Computed values

In experiments on Mg0.75Cd0.25Te (alloy, F-43m), the band gap is 2.8 eV (film). At the r2SCAN meta-GGA level, ordered Mg<sub>0.75</sub>Cd<sub>0.25</sub>Te [No. 115] shows a r2SCAN gap without the coupling of 2.50 eV.

At the r2SCAN meta-GGA level, Sc(ClO<sub>4</sub>)<sub>2</sub>(OH)·H<sub>2</sub>O [No. 14] shows a r2SCAN gap without the coupling of 5.05 eV.

At the r2SCAN meta-GGA level, MgAuO<sub>2</sub> [No. 2] shows a r2SCAN gap without the coupling of 1.14 eV.

According to r2SCAN meta-GGA, C3H7NO [P-1] has a r2SCAN gap without the coupling of 4.69 eV.

According to r2SCAN meta-GGA, CsInF<sub>4</sub>·2H<sub>2</sub>O [No. 15] has a r2SCAN gap without the coupling of 5.90 eV.

According to r2SCAN meta-GGA, Cs<sub>3</sub>Ir<sub>2</sub>H<sub>9</sub> [No. 194] has a r2SCAN gap without the coupling of 2.60 eV.

According to r2SCAN meta-GGA, CsTlPdCl<sub>4</sub> [No. 47] has a r2SCAN gap without the coupling of 1.67 eV.

At the r2SCAN meta-GGA level, FrTaBr<sub>6</sub> [No. 15] shows a r2SCAN gap without the coupling of 2.30 eV.